Computed values

Task: estimate the OFR2 result for La2AuO2 [I4/mmm].
Answer: D(E) averaged from about 0.2 eV below to about 0.2 eV above E$_F$ 0.319 states/eV per atom

Q: What does HSE06 give for RuCoAl [Cmcm]?
A: The D(E) averaged from about 0.2 eV below to about 0.2 eV above E$_F$ is 0.288 states/eV per atom, the spin polarisation in the vicinity of the Fermi level is -12.54 %, the VRH shear modulus G is 97.72 GPa, the Hill Young's modulus E$_H$ is 248.1 GPa, the highest spin magnetic moment among all atomic sites is 2.297 μ_B and the Poisson's ratio (Hill) is 0.269.

Task: estimate the HSE06 result for tetragonal SrCuBiF [P4/nmm, tetragonal].
Answer: D(E) averaged from about 0.2 eV below to about 0.2 eV above E$_F$ 0.187 states/eV per atom

Q: What does BEEF-vdW give for orthorhombic Zr$_2$RuSi$_2$ [Immm, orthorhombic]?
A: The D(E) averaged from about 0.2 eV below to about 0.2 eV above E$_F$ is 0.593 states/eV per atom.

Task: estimate the BEEF-vdW result for tetragonal Y$_2$CuZnAs$_2$O$_2$ [P$\bar{4}$m2, tetragonal].
Answer: D(E) averaged from about 0.2 eV below to about 0.2 eV above E$_F$ 0.200 states/eV per atom

Task: estimate the r2SCAN result for tetragonal Ti$_3$Cu$_2$Pd [P4/mmm, tetragonal] (cell parameters taken from Ti$_3$Ir$_2$Pd).
Answer: D(E) averaged from about 0.2 eV below to about 0.2 eV above E$_F$ 1.418 states/eV per atom, Drude ħω_p (rms average over x, y and z) 4.437 eV, free-carrier plasma energy in the ab plane 5.142 eV, free-carrier plasma energy in the c direction 2.487 eV, (ρλ)_avg over directions 7.749 10⁻¹⁶ Ω m² and ρ$_{0λ}$ within the basal plane 5.848 10⁻¹⁶ Ω m²

Q: What does vdW-DF-C09 give for tetragonal Mg$_4$Pd$_3$In [P4/mmm, tetragonal] (cell parameters taken from Mg$_4$Ag$_3$In)?
A: The D(E) averaged from about 0.2 eV below to about 0.2 eV above E$_F$ is 0.369 states/eV per atom.

Q: What does HSE06 give for orthorhombic NbWSbP [Imm2, orthorhombic] (cell parameters taken from NbWAsP)?
A: The D(E) averaged from about 0.2 eV below to about 0.2 eV above E$_F$ is 0.298 states/eV per atom and the mean Fermi velocity ⟨v$_F$⟩ is 6.126 10⁵ m/s.

Experiment gives unstrained Fe3Ge (Pm-3m) an ordered moment of 2.2 μB (for Fe, by magnetisation measurements).
Task: estimate the LDA result for cubic Fe$_3$Ge [Fm$\bar{3}$m, cubic] (biaxially strained by +3% in the (110) plane).
Answer: D(E) averaged from about 0.2 eV below to about 0.2 eV above E$_F$ 0.901 states/eV per atom, mean Fermi velocity ⟨v$_F$⟩ 2.587 10⁵ m/s, spin polarisation in the vicinity of the Fermi level -26.27 % and highest spin magnetic moment among all atomic sites 2.518 μ_B

Task: estimate the N12 result for Sb3GaN2As2 [Cmm2].
Answer: D(E) averaged from about 0.2 eV below to about 0.2 eV above E$_F$ 0.266 states/eV per atom

Q: What does HSE06 give for tetragonal MnAgZnIn [P4mm, tetragonal] (remark: doubtful: it relaxed to a cell whose proportions differ from the given one's by over 8%)?
A: The D(E) averaged from about 0.2 eV below to about 0.2 eV above E$_F$ is 0.284 states/eV per atom, the spin polarisation in the vicinity of the Fermi level is -14.25 % and the highest spin magnetic moment among all atomic sites is 4.278 μ_B.

Task: estimate the LDA result for monoclinic WSnPtS$_6$ [Cm, monoclinic] (remark: doubtful).
Answer: D(E) averaged from about 0.2 eV below to about 0.2 eV above E$_F$ 0.360 states/eV per atom

Task: estimate the HSE06 result for Ta2MoCB2 [Pm].
Answer: D(E) averaged from about 0.2 eV below to about 0.2 eV above E$_F$ 0.212 states/eV per atom

Task: estimate the OFR2 result for hexagonal Ti$_6$BSb$_2$ [P$\bar{6}$2m, hexagonal].
Answer: D(E) averaged from about 0.2 eV below to about 0.2 eV above E$_F$ 0.441 states/eV per atom

Task: estimate the HISS result for tetragonal VCuZn$_6$ [P4/mmm, tetragonal].
Answer: D(E) averaged from about 0.2 eV below to about 0.2 eV above E$_F$ 0.297 states/eV per atom

Q: What does optB86b-vdW give for Os2Se5 [C2/m] (remark: doubtful)?
A: The D(E) averaged from about 0.2 eV below to about 0.2 eV above E$_F$ is 0.444 states/eV per atom.

Q: What does r2SCAN give for CaScNi2Al4 [Amm2] (on the lattice of YScNi2Al4)?
A: The D(E) averaged from about 0.2 eV below to about 0.2 eV above E$_F$ is 0.477 states/eV per atom.

Task: estimate the AM05 result for hexagonal W$_2$RhC [P6$_3$/mmc, hexagonal].
Answer: D(E) averaged from about 0.2 eV below to about 0.2 eV above E$_F$ 0.600 states/eV per atom

Task: estimate the r2SCAN result for tetragonal Ta$_3$Ga [P4/mmm, tetragonal].
Answer: D(E) averaged from about 0.2 eV below to about 0.2 eV above E$_F$ 0.501 states/eV per atom

Q: What does r²SCAN+rVV10+SOC give for tetragonal Zr$_3$Au$_2$Ga [P4/mmm, tetragonal]?
A: The D(E) averaged from about 0.2 eV below to about 0.2 eV above E$_F$ is 0.785 states/eV per atom.

Q: What does HSE06 give for ScCo2Al [Fm-3m] (on the lattice of ScCo2Sn)?
A: The D(E) averaged from about 0.2 eV below to about 0.2 eV above E$_F$ is 0.431 states/eV per atom, the spin polarisation in the vicinity of the Fermi level is -1.16 % and the highest spin magnetic moment among all atomic sites is 1.907 μ_B.

Q: What does OFR2 give for tetragonal Ga$_2$PN [P4/mmm, tetragonal] (biaxially strained by +1.2% in the (001) plane)?
A: The D(E) averaged from about 0.2 eV below to about 0.2 eV above E$_F$ is 0.453 states/eV per atom, the mean Fermi velocity ⟨v$_F$⟩ is 5.155 10⁵ m/s, the strain-induced change in total energy is 2.864 meV atom⁻¹ and the ⟨σ$_∥$⟩ (tension positive) is 2.998 GPa.

Task: estimate the rSCAN result for L12 PdCu$_3$ [Pm$\bar{3}$m, cubic] (under 1.5 GPa).
Answer: D(E) averaged from about 0.2 eV below to about 0.2 eV above E$_F$ 0.361 states/eV per atom and mean Fermi velocity ⟨v$_F$⟩ 7.331 10⁵ m/s

Task: estimate the HSE06 result for La2Ag2SiZn [P3m1] (on the lattice of La2Ag2SiSn).
Answer: D(E) averaged from about 0.2 eV below to about 0.2 eV above E$_F$ 0.778 states/eV per atom